Calculated properties

1. Zn7S5Te2 (R3m, rhombohedral): HSE06 enthalpy of formation -0.8 eV/atom
2. AgIn2AsS2 (I-4m2, tetragonal): MACE-MPA-0 (machine-learned potential) enthalpy of formation -0.4 eV/atom
3. LaLuH4 (P4/nmm, tetragonal), (2+2) SL: r²SCAN enthalpy of formation -0.7 eV/atom
4. Na2TlGaSe6 (Cm, monoclinic): HSE06 enthalpy of formation -0.4 eV/atom
5. ordered Sc0.5In0.5N (I41/amd, tetragonal): PET-OMAD-S+D3(BJ) (machine-learned potential) enthalpy of formation -1.0 eV/atom
6. CuSbSiTe4 (I-4, tetragonal): PBEsol enthalpy of formation 0.1 eV/atom
7. spinel zinc gallate (Fd-3m, cubic): PBEsol enthalpy of formation -1.9 eV/atom
8. ordered Sc0.5In0.25Al0.25N (R-3m, rhombohedral): MS1 enthalpy of formation -1.2 eV/atom
9. BeHg2Te3 (Cmc21, orthorhombic): PBEsol enthalpy of formation -0.2 eV/atom
10. Ta2ZnC (R-3m, rhombohedral): LDA enthalpy of formation -0.4 eV/atom
11. W2Cr3Si (Amm2, orthorhombic): MACE-MPA-0 (machine-learned potential) enthalpy of formation 0.0 eV/atom
12. CrCu2ScN (P4/mmm, tetragonal): PBEsol enthalpy of formation 0.1 eV/atom
13. Zr2PtPdSi2 (P-6m2, hexagonal): LDA (remark: doubtful: it includes the strain energy of another functional's geometry) enthalpy of formation -0.9 eV/atom
14. zirconium trialuminide (Al3Zr) (P4/mmm, tetragonal): PBEsol enthalpy of formation -0.2 eV/atom; vs experiment: Al3Zr (D023 tetragonal (tI16), I4/mmm): formation enthalpy -206.4 kJ/mol (298 K, solution calorimetry in liquid Al)
15. Ba4AuGa (P4/mmm): r²SCAN+SOC enthalpy of formation -0.4 eV/atom
16. RePt3 (I4/mmm, tetragonal): LDA enthalpy of formation -0.1 eV/atom